Within TM, Au2HgSiS3Se (Cm) is found to have a volume of 23 Å³ per atom.

CdHg2ZnTe4 (I-4) was studied in MACE-MPA-0 (machine-learned potential), where its volume equals 35 Å³ per atom.

Ca2IrO4 (I4/mmm) was studied in GGA-PBEsol, where its volume equals 13 Å³ per atom. Measurements on Ca2IrO4 (P-62m) find a volume of 11.70 Å³/atom (diffraction).

In6C3N2 (R-3m) was studied in r²SCAN, where its volume equals 17 Å³ per atom.